DFT results

Calculations on C2H6Mg (space group P2_1/c) with r²SCAN+D3(BJ) yield a V/N of 8 Å³ per atom.
Calculations on Al7As3Bi4 (space group R3m) with SevenNet-l3i5 (machine-learned potential) yield a V/N of 29 Å³ per atom.
Calculations on In2Se (space group Pn-3m) with HSE06 yield a V/N of 55 Å³ per atom.
Calculations on Au4Co3IrTe8 (space group R-3m) with r2SCAN yield a V/N of 25 Å³ per atom.
With MACE-MPA-0 (machine-learned potential), we obtain for YScSe2O6F2 (space group Pm) (-0.8% biaxial strain in the (010) plane) a V/N of 16 Å³ per atom.
With PET-OMAD-S (machine-learned potential), we obtain for rock-salt ScN (space group Fm-3m) (-0.75% equibiaxial strain in (110)) a V/N of 11 Å³ per atom. Experimentally, unstrained ScN (Fm-3m) has a volume of 10.94 Å³/atom (diffraction).
Calculations on Nb4Al3 (space group P6/mmm) with PET-OMAD-S (machine-learned potential) yield a V/N of 16 Å³ per atom.
With CHGNet 0.3.0 (machine-learned potential), we obtain for TaMoAuAl5 (space group Pmm2) (+0.5% equibiaxial strain in (100)) (remark: doubtful: it relaxed to a cell whose proportions differ from the given one's by over 8%) a V/N of 16 Å³ per atom.
Calculations on Ti2Se3 (space group R-3m) (+2% uniaxial deformation along [11-20]) with GFN1-xTB (tight binding) yield a V/N of 20 Å³ per atom.
Calculations on Ti4VSe8 (space group C2/m) with PET-OMat-S (machine-learned potential) yield a V/N of 21 Å³ per atom.
Calculations on Cs2MnCl4 (space group I4/mmm) with MACE-MPA-0 (machine-learned potential) (remark: not the ground state) yield a V/N of 33 Å³ per atom.
With Tersoff (force field), we obtain for ordered Si0.2Ge0.8 (space group R-3m) (pressurized to 3 GPa) a V/N of 21 Å³ per atom.
Calculations on SnSe3 (space group P4/nmm) with MS2 yield a V/N of 26 Å³ per atom.
With PBEsol, we obtain for ordered Ga0.75Al0.25P0.25As0.75 (space group Pmm2) (-3% uniaxial deformation along [100]) a V/N of 22 Å³ per atom.
Calculations on ordered LiAlSe0.5S1.5 (space group P1) with PBEsol (remark: doubtful: it relaxed to a cell whose proportions differ from the given one's by over 8%) yield a V/N of 21 Å³ per atom.
Calculations on ZrO2 (space group P3_121) with AM05+U yield a V/N of 25 Å³ per atom. As measured, ZrO2 (P21/c) has a volume of 11.88 Å³/atom (diffraction).